Calculated properties

1. Co2Au2In3Al3 (Pm), -2.4% biaxial strain in the (001) plane: LDA cell volume per atom 17 Å³ per atom
2. MoN2V (P-6m2), +1% (0001) biaxial strain: MACE-MPA-0 (machine-learned potential) cell volume per atom 10 Å³ per atom
3. cubic HfO2 (Fm-3m), at 6 GPa: PBEsol cell volume per atom 10 Å³ per atom; vs measured: HfO2 (Fm-3m) at ambient pressure: volume 11.15 Å³/atom (diffraction)
4. PtNiS2 (Pmmm), -3% biaxial strain in the (001) plane: SevenNet-l3i5 (machine-learned potential) cell volume per atom 17 Å³ per atom
5. AuBi3 (P4/mmm), at 3 GPa: WC cell volume per atom 29 Å³ per atom
6. defect chalcopyrite CdGa2Se4, -1.5% (001) biaxial strain: PBE cell volume per atom 27 Å³ per atom; vs measured: unstrained CdGa2Se4 (I-4): volume 25.28 Å³/atom (diffraction)
7. fcc Fe: PBE cell volume per atom 12 Å³ per atom; vs measured: volume 11.58 Å³/atom (diffraction)
8. Al4SSeTe2 (P3m1), +1.5% (0001) biaxial strain: CHGNet 0.3.0+D3(BJ) (machine-learned potential) cell volume per atom 26 Å³ per atom
9. B2 CoFe (Pm-3m): PBE cell volume per atom 11 Å³ per atom; vs measured: volume 11.66 Å³/atom (diffraction)
10. AlCoMoTi (Pmmm): PBE cell volume per atom 14 Å³ per atom
11. NaNiSe2 (C2/c), -2% (001) biaxial strain: PBE cell volume per atom 22 Å³ per atom
12. In3O4Br (P4/mmm), at 4 GPa: PBEsol cell volume per atom 15 Å³ per atom
13. AlIn3O6 (R3), +0.8% (0001) biaxial strain: LDA cell volume per atom 11 Å³ per atom
14. HfO8Ti2Zr (Pm), -0.8% (001) biaxial strain: PBE cell volume per atom 19 Å³ per atom
15. As4Ba3Cd2 (C2/m), -1% (100) biaxial strain: CHGNet 0.3.0+D3(BJ) (machine-learned potential) cell volume per atom 29 Å³ per atom; vs measured: unstrained As4Ba3Cd2 (C2/m): volume 29.56 Å³/atom (296 K, diffraction)
16. β-Li3N (P63/mmc): PBEsol cell volume per atom 8 Å³ per atom; vs measured: Li3N (P6/mmm): volume 11.36 Å³/atom (diffraction)
17. GeO4Ti (Cmmm): rigid-ion Morse (force field) cell volume per atom 10 Å³ per atom
18. Co3Ge3La2Si2 (Ibam): PBE cell volume per atom 17 Å³ per atom
19. AlAsGa5P5 (Cm), at 1.5 GPa: PBE cell volume per atom 21 Å³ per atom
20. CoNiSi2 (P4/mmm), -3.6% (100) biaxial strain: PBEsol cell volume per atom 11 Å³ per atom
21. Fe3PtS2Si (R-3m): PBEsol cell volume per atom 14 Å³ per atom
22. GaSn (P63/mmc): r²SCAN cell volume per atom 24 Å³ per atom
23. AlGaIn2N4 (Cm): PET-OMat-S (machine-learned potential) cell volume per atom 14 Å³ per atom
24. fcc Pt: revTPSS cell volume per atom 15 Å³ per atom; vs measured: volume 15.09 Å³/atom (diffraction)
25. Bi2S3 (R-3m): r2SCAN+D4 cell volume per atom 26 Å³ per atom; vs measured: Bi2S3 (Pnma): volume 25.11 Å³/atom (diffraction)
26. AlKO6Zr2 (Amm2): PBEsol cell volume per atom 18 Å³ per atom
27. KNb2O6Y (P4/mmm): MACE-MPA-0 (machine-learned potential) cell volume per atom 13 Å³ per atom
28. Al2As3In2P (Pm): PET-OMat-S (machine-learned potential) cell volume per atom 26 Å³ per atom
29. Hf3N4Ti (Pm-3m), +1.5% (001) biaxial strain: r²SCAN cell volume per atom 11 Å³ per atom
30. AlGa7P8 (P3m1): MACE-MPA-0 (machine-learned potential) cell volume per atom 21 Å³ per atom
31. Zr3HfO8 (P-4m2), -1% biaxial strain in the (001) plane: PET-OMat-S (machine-learned potential) cell volume per atom 11 Å³ per atom
32. AlGaP2 (P-4m2), [110] axis strained uniaxially by -0.75%: GFN1-xTB (tight binding) cell volume per atom 22 Å³ per atom